Calculated properties

GGA-PBEsol run on RuIrCu2Al2 in Fmm2 finished: volume per atom = 13.4 Å^3/atom
PET-OMAD-S (machine-learned potential) run on rhombohedral NiCaCl6 in No. 148 finished: volume per atom = 22.1 Å^3/atom
GGA-PBEsol run on triclinic SnAg2CaSSe3 in No. 1 finished: volume per atom = 24.8 Å^3/atom
r²SCAN run on cubic BiInCs2I6 in No. 225, (111) in-plane biaxial strain of +3% finished: volume per atom = 51.0 Å^3/atom
GGA-PBEsol run on CuHg2GaTe4 in I-4 finished: volume per atom = 30.4 Å^3/atom
PET-MAD-S 1.6 (machine-learned potential) run on rhombohedral VAg3S3Te in No. 160 finished: volume per atom = 28.1 Å^3/atom
EAM (force field) run on cubic PtPdTa6 in No. 200, ε_[111] = -0.8%, uniaxial finished: volume per atom = 18.2 Å^3/atom
DFT-LDA run on Fe4CoIn2 in R-3m finished: volume per atom = 12.8 Å^3/atom
DFT-LDA run on monoclinic SnCuCl3 in No. 6 finished: volume per atom = 24.6 Å^3/atom
HSE run on Cd2BiPO6 in Cmc21 finished: volume per atom = 13.6 Å^3/atom
GGA-PBEsol run on Zr4NiGaN2 in P-6m2 finished: volume per atom = 15.1 Å^3/atom
GGA-PBEsol run on SrMg2Hg2 in I4/mmm, +0.8% biaxial strain in the (100) plane finished: volume per atom = 25.8 Å^3/atom
SCAN+rVV10 run on cubic carbon disulfide in No. 205 finished: volume per atom = 25.5 Å^3/atom
r2SCAN+rVV10 run on tetragonal AlCuOSe in No. 129, external pressure of 2 GPa finished: volume per atom = 13.2 Å^3/atom
MACE-MPA-0 (machine-learned potential) run on V7Rh in I4/mmm, -3% biaxial strain in the (001) plane finished: volume per atom = 13.1 Å^3/atom
HSE run on rhombohedral magnesium metagermanate in No. 148, R-3 ordering, 62% unlike pairs finished: volume per atom = 9.8 Å^3/atom [lab value: MgGeO3 (C2/c): volume = 10.88 Å³/atom (293 K, diffraction)]
GGA-PBEsol run on Pt3Ni4Cu in I4/mmm, at 10 GPa finished: volume per atom = 11.9 Å^3/atom
GGA-PBEsol run on cubic ordered Hf3Ge0.5Si0.5 in No. 200 finished: volume per atom = 19.1 Å^3/atom
r²SCAN run on NbCo3Si5 in I-4m2 finished: volume per atom = 13.4 Å^3/atom
GGA-PBEsol run on alpha-Sn in Fd-3m finished: volume per atom = 34.7 Å^3/atom [lab value: volume = 34.19 Å³/atom (diffraction)]
PET-OMat-S (machine-learned potential) run on WCu8 in I4/mmm finished: volume per atom = 12.5 Å^3/atom
SevenNet-l3i5 (machine-learned potential) run on Pb6SiGeO2 in P4/mmm finished: volume per atom = 26.4 Å^3/atom
PET-OMat-S (machine-learned potential) run on LaGa6Al in P4/mmm, +2% uniaxial strain along [110] finished: volume per atom = 20.6 Å^3/atom
MACE-MPA-0 (machine-learned potential) run on orthorhombic Sn4N in No. 64 finished: volume per atom = 23.3 Å^3/atom